DFT results

We ran HISS on Ca$_4$Bi$_6$O$_{13}$ (Amm2, orthorhombic) and found that its theoretical band gap is 3.4 eV. Measurements on Ca4Bi6O13 (Amm2) find a band gap of 2.82 eV (powder, diffuse reflectance).